Crystal  Case  Theory  V/N [Å^3/atom]  observed
δ3-MoN  biaxially strained by +1% in the (0001) plane  DFT-PBE  10.2  unstrained MoN (P63mc): volume 10.01 Å³/atom (diffraction)